Computed values

Compound & Space group & System & Method & Result & lab value \\
\hline
CsPbCl2Br & P4/mmm & (100) biaxial strain, ε = +2.4% & PBEsol+D3(BJ) & computed energy band gap 1.49 eV & unstrained CsPbCl2Br (alloy, Pnma): band gap = 2.88 eV \\
Pt5Pd3Si8 & Pm & +2% uniaxial strain along [001], other dimensions held & PET-OMAD-S (machine-learned potential) & strain energy 4.673 meV atom⁻¹; uniaxial tensile stress (negative in compression) 4.958 GPa & - \\